According to HSE, RTP (rubidium titanyl phosphate) has a calculated band gap of 4.92 eV. In the lab, it shows an optical gap of 3.35 eV (along b, polarized transmission). According to PBE+D3, sodium hydride (NaH) in Fm-3m has a calculated least direct gap of 4.78 eV. At the B3LYP level, almandine garnet Fe₃Al₂Si₃O₁₂ shows a volume of 9.8 Å³ per atom. Experimentally, Fe3Al2Si3O12 (Ia-3d) has a volume of 9.54 Å³/atom (100 K, diffraction). At the AM05 level, CaC2-type lutetium dicarbide shows a lattice constant a of 3.518 Å and a lattice constant c of 6.002 Å. In experiments on it, a = 3.563, c = 5.964 Å (CaC2 type, 297 K, neutron diffraction). At the r²SCAN+D4 level, Sr₂CuO₂Br₂ in I4/mmm shows a lattice constant a of 3.971 Å and a lattice constant c of 17.572 Å. In the lab, it shows a = 3.991, c = 17.136 Å (single crystal, single-crystal X-ray diffraction). At the rVV10 level, lithium hydroxide (LiOH) in P4/nmm shows a calculated least direct gap of 3.97 eV. At the SCAN level, double perovskite Sr₂CaWO₆ in P2₁/c shows a formation energy of -3.05 eV per atom. According to B3LYP, 9R-barium ruthenate in R-3m has a volume of 14.5 Å³ per atom. As measured, it has a volume of 13.78 Å³/atom (diffraction). According to MS2, B33 ZrNi in Cmcm has a lattice constant a of 3.272 Å, a lattice constant b of 9.944 Å and a lattice constant c of 4.022 Å. As measured, it has a = 3.268, c = 4.101 Å (on the paper's own axes). At the rVV10 level, ZnS2 in Pa-3 shows a lattice constant a of 6.035 Å. Experimentally, it has a = 5.954 Å. At the vdW-DF3-opt2 level, Nb₂CAs MAX phase shows an elastic constant C33 of 350 GPa, an elastic constant C44 of 173 GPa and an elastic constant C66 of 113 GPa. At the HSE level, rock-salt barium oxide shows a calculated band gap of 3.31 eV. Measurements on it find a band gap of 4.2 eV (single crystal). According to BLYP, gadolinium gallium garnet (Gd₃Ga₅O₁₂) in Ia-3d has a volume of 12.6 Å³ per atom. Measurements on it find a volume of 11.87 Å³/atom (diffraction). According to BLYP, SrMn₂As₂ in P-3m1 (remark: in its own antiferromagnetic order) has a net magnetic moment of 0.00 μB per atom. According to vdW-DF-cx, CdI2-type magnesium iodide has a calculated least direct gap of 3.71 eV. According to r²SCAN, Rh2TiSn in I4/mmm has a formation energy of -0.78 eV per atom.